- NbMoN2 (space group Pmm2): MACE-MPA-0 (machine-learned potential) heat of formation -0.68 eV/atom
- TiGe3O6 (space group P4/mmm): LDA (remark: doubtful) reciprocal of the direction-averaged inverse hole effective mass 0.390 mₑ
- GeSi5C6 (space group P31m), biaxially strained by +1% in the (10-10) plane: HSE06 computed VBM–CBM gap 3.20 eV
- LiNbO3-type manganese metastannate, biaxially strained by -4.5% in the (0001) plane: PBEsol volume 11.3 Å^3/atom [measured: unstrained MnSnO3 (R-3): volume 12.02 Å³/atom (diffraction)]
- Sc3InN4 (space group Pmm2): LDA computed VBM–CBM gap 1.32 eV
- Ta2CN (space group Pmmm), P4/mmm ordered phase: PET-OMAD-S (machine-learned potential) volume 10.7 Å^3/atom
- Zr3HfS8 (space group Amm2): MACE-MPA-0+D3(BJ) (machine-learned potential) (remark: without LO-TO splitting) highest phonon wavenumber at q = 0 (without LO–TO splitting) 339 1/cm
- In2Hg3S6 (space group P3m1), uniaxial [11-20] strain of +3%: rev-vdW-DF2 volume 25.5 Å^3/atom
- Ru2NbTi (space group P4/mmm): PBE+SOC average DOS within approximately ±0.2 eV of the Fermi level 0.751 states/eV per atom, average band velocity magnitude at EF 3.494 10⁵ m/s
- Sn2NbHfTe8 (space group Cm): PBE+D3(BJ) heat of formation -0.34 eV/atom
- MnSiN2 (space group Cm): HSEsol net magnetic moment μ 0.00 μB/atom
- PNbO4 (space group Cmmm): LDA mass per unit volume 5.635 g/cc, ⟨dNN⟩ 1.749 Å, a-axis length 6.446 Å, cell length b 6.483 Å, c 2.650 Å, average distance from the P site to its 6 nearest neighbors 1.714 Å
- NiCoFeMn (space group Pmm2): MACE-MPA-0 (machine-learned potential) (remark: not the ground state) bulk elastic modulus 129 GPa
- Ba2ZrSnS6 (space group P4/mmm): PBE average DOS within approximately ±0.2 eV of the Fermi level 0.236 states/eV per atom
- tungsten sulfide selenide (space group P-6m2), biaxially strained by +2.4% in the (0001) plane: PBE+D3(BJ) computed direct band gap 1.230 eV [measured: WSeS (alloy, P63/mmc): optical gap 1.77 eV (1 layer, micro-photoluminescence peak)]
- HfTiO4 (space group Cmmm), biaxially strained by -0.8% in the (001) plane: HSE06 computed direct band gap 3.921 eV